At the mBJ level, B1 NaF (at 4.5 GPa) shows a calculated direct band gap of 11.45 eV. As measured, NaF (Fm-3m) at ambient pressure has a band gap of 11.5 eV.